Simulation summary

## MoCr3Al2C2 (space group P3m1)
DFT (r2SCAN) results
volume: 11.5 Å³ per atom

## WTa4C5 (space group R3m, #160)
vdW-DF2 results
calculated band gap: 0.00 eV

## Co8BC3 (space group C2/m, #12), moments aligned ferromagnetically
DFT (PBEsol) results
formation energy: 0.00 eV per atom

## Bi2Te2ICl (space group P3m1, #156)
HSE06+D3 results
calculated band gap: 1.39 eV

## Mg2PbHg4Te7 (space group R3m, #160)
hybrid DFT (HSE06) results
formation energy: -0.48 eV per atom

## SrMgSn2Se4 (space group Imma, #74), Imma-ordered, unlike-pair fraction 46%
PET-OMAD-S (machine-learned potential) results
formation energy: -0.98 eV per atom

## AlTaO4 (space group Cmcm)
DFT (r2SCAN) results
volume: 11.8 Å³ per atom
lab value: AlTaO4 (C2/m): volume 11.73 Å³/atom (diffraction)

## K4CuP2 (space group R-3m)
DFT (r2SCAN) results
magnetic moment: 0.14 μB per atom